First-principles data

SbAs3Se6 [P2_1/m, no. 11], +0.8% uniaxial strain parallel to [100]
functional: HSE06+D3
volume per atom: 25.4 Å^3/atom

Cu8Sn [I4/mmm, no. 139]
functional: optB88-vdW
D(E) averaged from about 0.2 eV below to about 0.2 eV above EF: 0.285 states/eV per atom

CoAuSn [I4/mmm], at 6 GPa
functional: GGA-PBEsol
D(E) averaged from about 0.2 eV below to about 0.2 eV above EF: 0.798 states/eV per atom

9R-ZnS [R3m]
functional: Stillinger-Weber (force field)
C44: 20.50 GPa
Poisson's ratio (Voigt–Reuss–Hill average): 0.372
isotropic aggregate VP: 5.161 km/s
aggregate shear-wave velocity VS: 2.328 km/s
Debye temperature (elastic): 289.2 K
experiment: ZnS (F-43m): transverse speed of sound 2.78 km/s (from the shear modulus and density); ZnS (phase not stated): Poisson's ratio 0.29, longitudinal speed of sound 5.51 km/s, Debye temperature 315 K

Ca4RhGa3 [Pmm2]
functional: LAK
remark: doubtful: it includes the strain energy of another functional's geometry
E_f: -0.49 eV per atom

Ba2PtNiO6 [Fm-3m, no. 225]
functional: GGA-PBEsol
D(E) averaged from about 0.2 eV below to about 0.2 eV above EF: 0.771 states/eV per atom
spin polarization ratio near the Fermi energy: -71.97 %
maximum local spin moment: 1.658 μB

Hf3Mo4N7 [C2/m, no. 12], lattice parameters set to Hf3V4N7 values
functional: r²SCAN+SOC
D(E) averaged from about 0.4 eV below to about 0.4 eV above EF: 0.426 states/eV per atom

NaLiZnTe2 [P3m1], -1.5% biaxial strain in the (0001) plane
functional: HSE06 hybrid DFT
computed band gap: 1.86 eV

NbIrCo2 [Amm2, no. 38]
functional: vdW-DF-C09
remark: doubtful: it includes the strain energy of another functional's geometry
E_f: -0.36 eV per atom

Zr2SC MAX phase
functional: r2SCAN meta-GGA
density: 6.062 g cm⁻³
avg. NN distance rNN: 2.418 angstrom
lattice parameter along the a axis: 3.427 angstrom
unit-cell edge length c: 12.20 angstrom
mean distance between the zirconium site and the 3 closest atoms: 2.327 angstrom
experiment: density 6.2 g/cm³ (theoretical density from lattice parameters), a = 3.4, c = 12.13 Å (MAX phase)

Nb4TaC4 [I4/m]
functional: GGA-PBEsol
E_f: -0.67 eV per atom

RbCuMnTe2 [I-4m2, no. 119], -1.2% uniaxial strain parallel to [001]
functional: mBJ
magnetization M: 1.00 μB per atom

Sn7S2SeTe4 [R3m, no. 160], lattice parameters set to Ge7S2SeTe4 values
functional: GGA-PBEsol
D(E) averaged from about 0.4 eV below to about 0.4 eV above EF: 0.196 states/eV per atom

Ti4CoZn3 [P4/mmm, no. 123]
functional: GGA-PBEsol
D(E) averaged from about 0.2 eV below to about 0.2 eV above EF: 0.745 states/eV per atom
Voigt–Reuss–Hill shear modulus: 32.93 GPa
polycrystalline Young's modulus (Hill): 91.58 GPa
C11: 177.9 GPa
C12: 120.1 GPa
C13: 129.2 GPa

SrFeAlSe4 [P4/nbm, no. 125], pressurized to 3 GPa
functional: WC
D(E) averaged from about 0.4 eV below to about 0.4 eV above EF: 0.442 states/eV per atom
spin polarization ratio near the Fermi energy: -12.46 %
maximum local spin moment: 3.223 μB

Na2PbGe2Te4 [C2/m, no. 12]
functional: SevenNet-0 (machine-learned potential)
K0: 24 GPa

AgNCO [R3m, no. 160]
functional: GGA-PBEsol
remark: without LO-TO splitting
highest phonon wavenumber at q = 0 (without LO–TO splitting): 2156 cm^-1

Co3Pt [P-6m2, no. 187]
functional: PET-OMat-S (machine-learned potential)
E_f: 0.01 eV per atom

BaGa2GeO6 [R3, no. 146], R3 ordering, 33% unlike pairs
functional: MACE-MPA-0 (machine-learned potential)
volume per atom: 15.0 Å^3/atom

Hf4PbSe8Te2 [P3m1, no. 156]
functional: DFT-LDA
remark: doubtful: it includes the strain energy of another functional's geometry
E_f: -0.97 eV per atom

InBr [Pm-3m]
functional: r2SCAN meta-GGA
me*: 0.18 m₀

Ba2PdNiSb2 [P-6m2, no. 187], -1.2% (0001) biaxial strain
functional: HISS
computed band gap: 0.00 eV

Ba3CoNb2O9 [P-3m1], +6.75% shear strain between [0001] and [11-20]
functional: GGA-PBEsol
magnetization M: 0.20 μB per atom
experiment: unstrained Ba3CoNb2O9 (P-3m1): saturation moment per atom 0.1 μB (powder, in a saturating field, 0.5 K, SQUID magnetometry)

TaRh2Co [Ama2]
functional: PET-OMat-S (machine-learned potential)
E_f: -0.44 eV per atom